compound & space group & case & theory & remark & mean atomic volume [Å3/atom] & lab value \\
\hline
Zr2Ti2GeSi & No. 99 & - & vdW-DF-cx & - & 17.6 & - \\
palladium cadmium phosphide Pd5CdP & No. 123 & - & PBEsol & - & 15.1 & - \\
In3Ga2As5 & I-4m2 & - & r2SCAN & - & 26.1 & - \\
rock-salt tin monoselenide & - & -4.5% uniaxial strain along [111] & HSE06 & - & 26.6 & unstrained SnSe (Fm-3m): volume 27.27 Å³/atom (diffraction) \\
intermetallic BaAuZn3 & No. 107 & - & HISS & doubtful: it relaxed to a cell whose proportions differ from the given one's by over 8% & 22.9 & - \\
1T-tantalum disulfide & - & - & HSE06+D3(BJ) & - & 18.0 & TaS2 (Fmm2): volume 35.06 Å³/atom (diffraction) \\
Sn5SSe3Te & No. 160 & +1.5% uniaxial strain along [0001] & PBEsol & - & 26.7 & - \\
MgAgSeSO6 & No. 8 & - & r2SCAN+D3(BJ) & - & 13.9 & - \\
KIF & No. 139 & - & HSE06 & - & 28.6 & - \\
intermetallic TiPtAl2 & No. 123 & - & PET-OMAD-S (machine-learned potential) & - & 14.8 & - \\
lanthanum gallium germanide LaGaGe & No. 191 & - & r2SCAN & - & 23.7 & - \\
HfTeF2 & R3m & - & HSE06 & - & 16.3 & - \\
GaBP2 & No. 160 & - & PBEsol & - & 15.6 & - \\
zinc silicon nitride & No. 156 & at 12 GPa & PET-MAD-S 1.6 (machine-learned potential) & - & 9.9 & - \\
ordered Cd0.75Hg0.25S & No. 215 & - & r2SCAN & - & 25.5 & - \\
intermetallic Ca6AgAuAl4 & No. 139 & - & PBEsol & - & 24.3 & - \\